Simulation summary

Compound	Space group	System	Method	Result	lab value
cubic boron arsenide	F-43m	-	HSE06	theoretical least direct gap 4.11 eV; theoretical band gap with spin-orbit coupling 1.75 eV; density 5.24 g/cm³; energy above competing phases 14 meV/atom	smallest direct gap = 4.12 eV (zinc blende, 300 K, spectroscopic ellipsometry), band gap = 1.82 eV (cubic (zinc blende), single crystal, 300 K, UV-visible absorption), density = 5.22 g/cm³
PdAg3	Pm-3m	-	linear response in PBEsol	electron-phonon coupling λ 0.10	-
LiCaAg	Pnma	-	r²SCAN, from the optical spectrum	plasma energy of the free electrons 4.36 eV	-
LaIr2Al	R-3m	-	r²SCAN	energy of formation -0.91 eV/atom	-
KTh2Se6	Immm	-	PBEsol, quasi-harmonic to first order	mean linear thermal expansion at 300 K by PBEsol 16.8 10⁻⁶/K; mean linear thermal expansion from 300 to 1000 K by PBEsol 17.2 10⁻⁶/K; mean Grüneisen parameter at 300 K by PBEsol 1.22	-
ScBe2P2	P-3m1	-	linear response in r²SCAN	electron-phonon coupling λ 0.32	-
dipotassium ditelluride	P63/mmc	-	r²SCAN	density 3.29 g/cm³; energy above competing phases -13 meV/atom; cohesive energy 2.58 eV/atom	-
Ra2SrI6	P-62m	-	HSE06	theoretical least direct gap 3.75 eV	-
Li4FeSb2	P4222	-	r²SCAN	mean electron mass 1.87 m_e	-
Rb2MgSiO4	Cmc21	-	r²SCAN	theoretical band gap 4.45 eV	-
CsHgScI6	I-4	-	r²SCAN+rVV10	net moment 0.00 μB/atom	-
CuC4N3	P21	-	r²SCAN, of the electrons alone	birefringence 0.797; refractive index 1.982	-
Hg3SiS2F6	P-3m1	-	r²SCAN+rVV10	theoretical Kane energy of the transition across the least direct gap 0.00 eV	-
YBi3O6	Pmn21	-	r²SCAN	energy of formation -1.87 eV/atom	-
CaZnBeN2	Fmmm	-	r²SCAN	volume 12.3 Å³/atom	-
LiPdZn2	Fm-3m	-	r²SCAN	share of sunlight that a flat surface absorbs 17 %; plasmonic quality −ε1/ε2 at 633 nm 3.85; reflectance at 633 nm 89 %; transmittance of daylight through a film 10 nm thick 50 %	-
LaInO3	R3c	-	HSE06	energy of formation -2.57 eV/atom	-
BaPbBr3Cl	Pmn21	-	at 0 K, r²SCAN	largest clamped Pockels coefficient r 11.50 pm/V; largest clamped n³r over the permittivity along the field 8.14 pm/V; clamped n³r in the best direction 98.2 pm/V	-
YbAuBi	P63mc	-	r²SCAN+rVV10	volume 25.3 Å³/atom	YbAuBi (F-43m): volume = 26.74 Å³/atom (diffraction)
HfRuGe	P-62m	-	r²SCAN	volume 16.2 Å³/atom	-
YCoSi	Pnma	-	r²SCAN	volume 16.8 Å³/atom	-
LaCoSi2	Cmcm	-	linear response in PBEsol	electron-phonon coupling λ 0.53	-
cubic barium chloride	-	-	r²SCAN+rVV10	density 3.57 g/cm³; energy above competing phases 15 meV/atom; cohesive energy 4.63 eV/atom	BaCl2 (Pnma): cohesive energy = 4.429 eV per atom (298 K, standard enthalpy of atomisation); BaCl2 (α, monoclinic): density = 3.856 g/cm³ (297 K)
Ca2(CN2)F2	P21/m	-	HSE06	theoretical band gap 5.11 eV	-
Mg2TiNiH4	P4/mmm	-	PBEsol	net moment 0.00 μB/atom	-
Pb2OClF	Cmme	-	r²SCAN, of the electrons alone, at long wavelengths	refractive index 2.101; birefringence 0.084	-
YSI	Pmmn	-	r²SCAN+D4, averaged at 300 K	mean hole mass 0.98 mₑ	-
Mg3Pd4Sb4	P-43m	wavelength: 633, thickness: 10	PBEsol	yellowness b* 25; chroma C* 44; share of sunlight that a flat surface absorbs 30 %; transmittance of daylight through a film 10 nm thick 77 %; width of the hyperbolic range of photon energy 0.00 eV; contrast of the reflectance between polarisations at 633 nm 0 points	-
KAlGe2O6	P-31m	-	a learned potential, on a structure that the potential relaxed and DFT didn't	volume by a learned potential, on a structure that it relaxed and DFT didn't 13.36 Å³ per atom; formation energy by a learned potential, on a structure that it relaxed and DFT didn't -2.386 eV per atom; energy above rivals by a learned potential, on a structure that it relaxed and DFT didn't 62 meV per atom	-
Cs2LiSbS4	I-42m	-	r²SCAN+rVV10	volume 29.7 Å³/atom	-
Ti2O3(OH)2·2H2O	C2/m	-	r²SCAN+rVV10	net moment 0.00 μB/atom	-
L10 NiPd	-	-	r²SCAN	net moment 0.60 μB/atom	-